Calculated properties

[PET-MAD-S 1.6 (machine-learned potential)] Ag1 As2 Ba1 Rh1 (100) [I-4m2], 6.7 Å slab: specific surface energy = 0.7 J/m^2
[DFT-LDA] rutile-type tungsten(IV) oxide (001), 5.3 Å slab (remark: doubtful: it includes the strain energy of another functional's geometry): specific surface energy = 1.8 J/m^2
[revTPSS] O6 Sr2 Ti1 V1 [P4/mmm] (remark: doubtful: it includes the strain energy of another functional's geometry): formation energy = -3.0 eV per atom
[r²SCAN+rVV10] Pt1 Sn4 (110) [Ccce], 5.6 Å slab: workfunction = 4.5 eV [expt.: Pt1 Sn4 (orthorhombic Pt1 Sn4, Ccce): work function = 4.7 eV (film, (010) face, photoemission secondary electron cut-off)]
[GGA-PBE] Cr1 N2 Ti1 [P4/mmm]: magnetization M = 0.6 μB per atom
[r²SCAN+D3(BJ)] ordered GaTe0.25Se0.75 [Cm], 2D slab, 2-layer slab: calculated minimum vertical band gap = 1.734 eV
[GGA-PBEsol] Ga2AlAs2Sb [Imm2], neutral Ga vacancy (next to 4 As), 30-atom cell, from the pure elements (remark: doubtful: it includes the strain energy of another functional's geometry): formation enthalpy = 3.3 eV
[r2SCAN meta-GGA] C54 titanium disilicide (100) [Fddd], 6.0 Å slab: workfunction = 4.0 eV [expt.: TiSi2 (Fddd): work function = 3.95 eV]